| Crystal | Space group | Case | Functional | Remark | Result | lab value |
|---|---|---|---|---|---|---|
| BaCa<sub>4</sub>Bi<sub>2</sub>O<sub>2</sub> | Pmm2 | - | DFT-PBEsol | doubtful: the gap is so narrow that the bands may be inverted | harmonic average of the effective mass of holes over crystal directions 0.159 m_e | - |
| CoGa | P2<sub>1</sub>3 | - | hybrid DFT (HSE06) | doubtful: the run may have ended in a false, metastable or unconverged electronic or spin state | softest optical mode frequency at q = 0 (negative if unstable) -506.8 1/cm | - |
| NiAl<sub>5</sub> | C2/m | - | HSE12s | - | calculated energy band gap 0.0 eV | - |
| InAl3AsP3 | Amm2 | - | hybrid DFT (HSE06) | - | calculated energy band gap 1.6 eV | - |
| A15 V3Ir | Pm-3n | - | MS0 | - | atomic volume 13 Å^3/atom | volume 13.70 Å³/atom (diffraction) |
| Sc<sub>2</sub>Te | I4/mmm | +1.5% biaxial strain in the (001) plane | HISS | - | calculated energy band gap 0.0 eV | - |
| In<sub>2</sub>AlAsSb<sub>2</sub> | P3m1 | +2% biaxial strain in the (0001) plane | N12 | - | softest optical mode frequency at q = 0 (negative if unstable) 28.01 1/cm | - |
| BeZn<sub>3</sub>S<sub>4</sub> | Amm2 | - | DFT (r2SCAN) | - | atomic volume 18 Å^3/atom | - |